DFT results

rSCAN predicts that TiTaC<sub>2</sub> (space group R-3m) has a density of electronic states g(E) within roughly 0.2 eV on either side of the Fermi level of 0.279 states/eV per atom and a mean magnitude of the group velocity on the Fermi surface of 7.216 10⁵ m/s.
r2SCAN meta-GGA gives AgSn (space group P6<sub>3</sub>/mmc) a density of electronic states g(E) within roughly 0.2 eV on either side of the Fermi level of 0.356 states/eV per atom, a mean magnitude of the group velocity on the Fermi surface of 11.58 10⁵ m/s and a relative energy vs. the P3m1 polymorph of -93.44 meV per atom.
DFT (PBE) gives NiFe (space group C2/m) a density of electronic states g(E) within roughly 0.2 eV on either side of the Fermi level of 0.913 states/eV per atom, a mean magnitude of the group velocity on the Fermi surface of 2.703 10⁵ m/s, a spin polarization near E<sub>F</sub> of -57.14 % and a maximum local spin moment of 2.534 μB. Measurements on NiFe (alloy, Fm-3m) find an ordered moment of 2.6 μB (for Fe, neutron diffuse scattering).
DFT (PBEsol) predicts that a 2D sheet of ordered FeS<sub>0.5</sub>Te<sub>0.5</sub> (+2.4% in-plane uniaxial strain perpendicular to the shortest lattice vector) has a density of electronic states g(E) within roughly 0.2 eV on either side of the Fermi level of 0.702 states/eV per atom.
DFT-LDA gives Ni4N (space group P-43m) (+1% biaxial strain in the (001) plane) a density of electronic states g(E) within roughly 0.2 eV on either side of the Fermi level of 0.863 states/eV per atom, a strain energy E<sub>s</sub> of 0.119 meV per atom and an average in-plane stress (tensile positive) of 0.223 GPa.
DFT-LDA gives B1 CrN (remark: not the ground state) a density of electronic states g(E) within roughly 0.2 eV on either side of the Fermi level of 1.314 states/eV per atom, a mean magnitude of the group velocity on the Fermi surface of 2.169 10⁵ m/s, a spin polarization near E<sub>F</sub> of 66.92 % and a maximum local spin moment of 2.057 μB. When it is measured, the ordered moment is 2.4 μB (for Cr, in the orthorhombic phase below the Néel point, by neutron diffraction).
WC gives ordered Ta<sub>0.5</sub>Nb<sub>0.5</sub>Si (space group R-3m) (pressure: 12 GPa) a density of electronic states g(E) within roughly 0.2 eV on either side of the Fermi level of 0.612 states/eV per atom and a mean magnitude of the group velocity on the Fermi surface of 5.219 10⁵ m/s.
DFT (PBEsol) gives NiCoSi2 (space group P4/mmm) (on the lattice of RuCoSi2) a density of electronic states g(E) within roughly 0.2 eV on either side of the Fermi level of 0.653 states/eV per atom and a mean magnitude of the group velocity on the Fermi surface of 3.824 10⁵ m/s.
DFT (PBE) predicts that NiCu<sub>2</sub>Al (space group F-43m) (pressure: 3 GPa) has a density of electronic states g(E) within roughly 0.2 eV on either side of the Fermi level of 0.393 states/eV per atom and a mean magnitude of the group velocity on the Fermi surface of 8.177 10⁵ m/s.
DFT-LDA predicts that Mg<sub>6</sub>SnSb (space group Amm2) (remark: doubtful) has a density of electronic states g(E) within roughly 0.2 eV on either side of the Fermi level of 0.395 states/eV per atom.
RPBE predicts that Nb<sub>2</sub>Ru<sub>3</sub>Co<sub>3</sub> (space group P-4m2) has a density of electronic states g(E) within roughly 0.2 eV on either side of the Fermi level of 1.086 states/eV per atom.
r2SCAN meta-GGA predicts that Ti<sub>2</sub>TaMoSi<sub>4</sub> (space group Pmm2) has a density of electronic states g(E) within roughly 0.2 eV on either side of the Fermi level of 0.387 states/eV per atom.
revTPSS predicts that Li<sub>2</sub>MnCoAs<sub>2</sub> (space group P-4m2) ((001) plane strained biaxially by -2.4%) has a density of electronic states g(E) within roughly 0.2 eV on either side of the Fermi level of 0.442 states/eV per atom, a spin polarization near E<sub>F</sub> of 13.99 % and a maximum local spin moment of 2.826 μB.
DFT (PBE) predicts that ordered ScAl<sub>0.5</sub>Ga<sub>0.5</sub>Sb<sub>2</sub> (space group P4/mmm) has a density of electronic states g(E) within roughly 0.2 eV on either side of the Fermi level of 0.511 states/eV per atom.
DFT (PBEsol) predicts that Cd<sub>4</sub>SnSe<sub>5</sub> (space group I4/mmm) (keeping the Pb<sub>4</sub>SnSe<sub>5</sub> lattice) has a density of electronic states g(E) within roughly 0.2 eV on either side of the Fermi level of 0.171 states/eV per atom.
revPBE predicts that Ti<sub>2</sub>CdN<sub>2</sub> (space group P4mm) has a density of electronic states g(E) within roughly 0.2 eV on either side of the Fermi level of 0.517 states/eV per atom.